With r2SCAN+SOC, we obtain for TiCoAg (I4mm, no. 107) a theoretical band gap of 0.00 eV.
With TASK, we obtain for SrCa4CdS6 (C2/m) a theoretical band gap of 4.06 eV.
Calculations on MgYNO (Pmc2_1, no. 26) with HSE yield a theoretical band gap of 2.61 eV.
With rVV10, we obtain for Mo3S5Se (P3m1, no. 156) a theoretical band gap of 0.53 eV.
Calculations on Ba4SeTe3 (Pmmm) (at 4.5 GPa) with HSE yield a theoretical band gap of 2.12 eV.
Calculations on Sc5GaN6 (P2/m) with HSE yield a theoretical band gap of 1.34 eV.
With optB88-vdW, we obtain for Pt2Mo-type VNi2 ((001)-plane biaxial strain: -2.4%) a theoretical band gap of 0.00 eV.
With mBEEF, we obtain for TiNb5Al2C4 (P3m1, no. 156) a theoretical band gap of 0.00 eV.
With B3PW91, we obtain for CrGaNb2O8 (C2/m, no. 12) a theoretical band gap of 4.62 eV.
With r²SCAN, we obtain for Mg2AgZn3 (R-3m, no. 166) a theoretical band gap of 0.00 eV.
With LDA (VWN), we obtain for Ti3In (Pmmn, no. 59) a theoretical band gap of 0.00 eV.
With GGA-PBEsol, we obtain for TiVAlN (P-6m2) a theoretical band gap of 0.00 eV.
With B1WC, we obtain for MgCdGe2P3As (P1) a theoretical band gap of 1.90 eV.
Calculations on Ni2CuPb (I4/mmm) with HSE yield a theoretical band gap of 0.00 eV.
Calculations on KYIn2Cl6 (R3, no. 146) with HSE yield a theoretical band gap of 4.68 eV.
Calculations on Ga4SiO8 (C2/m, no. 12) with r2SCAN+D4 yield a theoretical band gap of 3.41 eV.
With GGA-PBEsol, we obtain for ordered Mg0.25Zn0.75O (P-43m, no. 215) (pressurized to 2 GPa) a theoretical band gap of 1.28 eV. In the lab, Mg0.25Zn0.75O (alloy, wurtzite, P63mc) shows a band gap of 3.8 eV (film, 300 K, optical absorption).
With vdW-DF-cx, we obtain for iridium (under uniaxial strain of -0.8% in the [110] direction) a theoretical band gap of 0.00 eV. In the lab, unstrained Ir (fcc, Fm-3m) shows a band gap of 0 eV (a metal, no gap).
Calculations on ZnCdS2 (I-42d) with HSE yield a theoretical band gap of 2.62 eV.
Calculations on Ba2SrV2O8 (R-3m, no. 166) with HSE yield a theoretical band gap of 5.38 eV.
Calculations on CaCdO2 (R-3m, no. 166) with mBJ yield a theoretical band gap of 3.72 eV. In the lab, Cd0.5Ca0.5O (alloy, Fm-3m) shows an optical gap of 2.83 eV.
Calculations on Rh3Sn (P6_3/mmc, no. 194) with SCAN+rVV10 yield a theoretical band gap of 0.00 eV.
Calculations on Ta5TiC3 (P3m1, no. 156) with r²SCAN yield a theoretical band gap of 0.00 eV.
Calculations on Cu4SiGeS6 (Cm) (on the lattice of Cu4SiGeSe6) with HSE yield a theoretical band gap of 0.29 eV.